Calculations on Li2PbZnO4 (Pc, monoclinic) with r2SCAN+rVV10 yield a volume per atom of 12.1 Å³/atom.

With VASP (PBEsol with hybrid band edges), we obtain for ZnTe, doped with 10^17 cm⁻³ Li, grown at 570 °C with anion share 1 a common logarithm of the number of holes per cubic centimeter of 16.94, a log10 of the compensating charge concentration in cm⁻³ of 15.47, a log10 of the solubility limit in cm⁻³ of 19.99 and a supersaturation (μ − μ_sat) of -0.502 eV.

With VASP (PBEsol with hybrid band edges), we obtain for Cu2O:Li ([Li] = 10^18.5 cm⁻³, growth temperature 750 °C, anion share 1) a log10 of the compensating charge concentration in cm⁻³ of 18.82 and a supersaturation (μ − μ_sat) of -0.433 eV.

With VASP (PBEsol with hybrid band edges), we obtain for SnSe, doped with 10^18.83 cm⁻³ Ag, grown at 495 °C with anion share 0.7 a common logarithm of the number of holes per cubic centimeter of 18.76, a log10 of the compensating charge concentration in cm⁻³ of 16.69, a log10 of the solubility limit in cm⁻³ of 18.41 and a supersaturation (μ − μ_sat) of 0.0935 eV.

With r²SCAN, we obtain for LaRh (0 1 0) (Cmcm, orthorhombic) a work function of 2.75 eV.

Calculations on GdScPd (P-62m, hexagonal) with r²SCAN yield a magnetization M of 2.70 μ_B/atom.

Calculations on SiP2O7 (P63/m) with r²SCAN yield a volume per atom of 11.6 Å³/atom. Experimentally, SiP2O7 (P21/c) has a volume of 11.01 Å³/atom (diffraction).

With PBEsol, we obtain for AlInP2 on GaInAs2 at +0% strain, cation first an absolute strain in the barrier layer of 3.52 %.

With PBE, we obtain for IrPdCuSn (F-43m, cubic) a volume per atom of 15.6 Å³/atom.

With r²SCAN, we obtain for PbMg(CO3)2 (R-3, rhombohedral) a magnetization M of 0.00 μ_B/atom.

Calculations on K2NaInBr6 (P21/c) with HSE06 yield a calculated bandgap energy of 3.76 eV.

With r2SCAN, with faces that PET-OMat relaxed and DFT didn't, we obtain for fergusonite LaNbO4 (C2/c, monoclinic) a nanoparticle formation energy at a size of 5 nm, from slabs relaxed only with a machine-learned interatomic potential of -3.341 eV per atom.

With VASP (PBE+U), we obtain for As in Ga34In2N36 a trap energy ET − EV of 0.2097 eV, an Eb (hole capture) of 3.69e-05 eV and a log₁₀ Cp of -6.24 cm³/s.

With our DFT code (PBE), we obtain for NbC/AlN (11 ML)/GaN at −2.4% strain with In in plane 4 of the channel (remark: planes in order from the GaN) a sheet carrier concentration of 20.0 10¹²/cm², a mean energy barrier height of 2.12 eV, a minimum buckling height of the nitride planes of 0.61 Å, a two-dimensional electron gas (2DEG) depth of 8.20 Å and an energy splitting between quantized subbands of 1.19 eV.

With PBEsol, we obtain for the (111) surface of diamond fully terminated with equal numbers of chlorine, fluorine and hydrogen atoms an E_graft of 0.861 eV per site.

With our DFT code (PBE), we obtain for the aluminum Σ5(310) tilt boundary with copper and yttrium impurities a grain-boundary energy γGB of -0.534 J m-2, an interfacial work of separation of 1.99 J m-2 and a mean solute segregation energy of -0.822 eV per solute.